Calculated properties

[PBEsol] ordered Cd0.5Zn0.5S (No. 115), at 1 GPa: average electron effective mass = 0.14 m_e
[PET-OMAD-S (machine-learned potential)] GaAl2As3 (No. 119): directionally averaged lattice thermal conductivity κL at 300 K = 32.80 W m⁻¹ K⁻¹, κph(300 K) perpendicular to the c axis = 35.77 W m⁻¹ K⁻¹, lattice thermal conductivity (κxx + κyy + κzz)/3 at 300 K with one isotope per element = 33.09 W m⁻¹ K⁻¹
[PBE0@PBE] wurtzite CdS (No. 186): theoretical energy band gap = 2.83 eV [experimental value: band gap 2.42 eV (hexagonal)]
[PET-MAD-S 1.6 (machine-learned potential)] hcp Sc (P63/mmc): C44 = 34.93 GPa, Poisson's ratio (Hill) = 0.208, longitudinal wave velocity of the polycrystalline aggregate = 5.649 km/s, polycrystalline shear wave velocity = 3.430 km/s, Debye temperature (elastic) = 384.7 K [experimental value: C44 27.7 GPa (295 K, measured values compiled by Hearmon), Poisson's ratio 0.279 (α), longitudinal speed of sound 5.57 km/s, transverse speed of sound 3.07 km/s (polycrystal, transducer transit time), Debye temperature 360 K (hcp)]
[r²SCAN+SOC] ZrC2 (No. 191), at the lattice parameters of ZrB2: theoretical energy band gap = 0.00 eV
[PBE0@PBE] ordered NaMg0.75Zn0.25As (No. 121): theoretical energy band gap = 2.14 eV
[PET-MAD-S 1.6 (machine-learned potential)] ordered Mg0.75Zn0.25O (No. 123), biaxially strained by -0.8% in the (001) plane: total energy per atom referenced to zero strain = 1.276 meV per atom, average in-plane stress (σxx + σyy)/2 (tensile > 0) = -2.774 GPa
[PET-OMAD-S (machine-learned potential)] In2AsN (No. 115): B0 = 82 GPa
[rSCAN] fluorite-type SrCl2 (Fm-3m): theoretical Eg^dir = 5.987 eV [experimental value: band gap 7.5 eV (Cl K and L2)]
[PBEsol] CuAl (No. 198): frequency of the lowest Γ-point optical mode (negative values denote imaginary frequencies) = 80.71 1/cm
[LDA] γ-TiCu (P4/nmm), +2% biaxial strain in the (001) plane: average DOS within approximately ±0.2 eV of the Fermi level = 0.615 states/eV per atom, average Fermi velocity = 3.778 10⁵ m/s
[LDA] Rb3VO8 (No. 121): heat of formation = -1.60 eV atom⁻¹
[RPBE] CuIr (P4/mmm) (remark: doubtful: it includes the strain energy of another functional's geometry): enthalpy of mixing ΔH_mix with respect to pure Fm-3m iridium and Fm-3m copper = 269.9 meV per atom
[PET-OMAD-S (machine-learned potential)] L12 Ni3Ge (Pm-3m): longitudinal wave velocity of the polycrystalline aggregate = 5.934 km/s, polycrystalline shear wave velocity = 3.142 km/s, Debye temperature (elastic) = 471.1 K
[PBEsol] NiAl3 (No. 187): ρ0 × λ (∥ c) = 9.888 10⁻¹⁶ Ω m²
[PBEsol] HfNiGe (F-43m), -3.6% biaxial strain in the (001) plane (remark: without LO-TO splitting): highest optical phonon frequency at Γ = 271 1/cm
[PBEsol] hexagonal La2O2S (No. 164), at 16 GPa: C13 = 133.3 GPa, C33 = 230.1 GPa, C44 = 91.06 GPa, Poisson's ratio (Hill) = 0.339, longitudinal wave velocity of the polycrystalline aggregate = 6.246 km/s, polycrystalline shear wave velocity = 3.084 km/s
[HSE06@PBE] B2 CsCl: theoretical Eg^dir = 6.643 eV [experimental value: band gap 8.3 eV]
[PET-OMAD-S (machine-learned potential)] Ti2RuCu (P4/mmm): polycrystalline shear modulus in the Voigt-Reuss-Hill approximation = 65.31 GPa, VRH Young's modulus = 172.5 GPa, C11 = 267.2 GPa, C12 = 111.5 GPa, C13 = 126.9 GPa, C33 = 192.8 GPa
[PET-OMAD-S (machine-learned potential)] CaPbS2 (P4/mmm): polycrystalline shear modulus in the Voigt-Reuss-Hill approximation = 31.26 GPa, VRH Young's modulus = 79.18 GPa, largest normal-mode wavenumber at the simulation cell's Brillouin-zone center = 188.3 1/cm, alloy formation enthalpy from the Fm-3m parent compounds CaS and PbS = 16.91 meV per atom, Poisson's ratio (Hill) = 0.267, longitudinal wave velocity of the polycrystalline aggregate = 4.292 km/s
[PBEsol] Au3Pd (Pm-3m), on the lattice of Au3Cu: mean nearest-neighbour distance = 2.810 Å, mean distance between the palladium site and the 12 closest atoms = 2.810 Å
[EDIP (force field)] 3C-SiC (No. 216), biaxially strained by +4.5% in the (110) plane: average volume per atom = 11.0 Å³ per atom [experimental value: unstrained SiC (F-43m): volume 10.35 Å³/atom (diffraction)]
[PBEsol] RhNiAg2 (P4/mmm): C12 = 110.4 GPa, C13 = 143.7 GPa, C33 = 203.8 GPa, C44 = 80.85 GPa, largest local spin magnetic moment μ_spin = 0.559 μB, Poisson's ratio (Hill) = 0.348
[PBEsol] Ta2NbRu3 (No. 123): theoretical energy band gap = 0.00 eV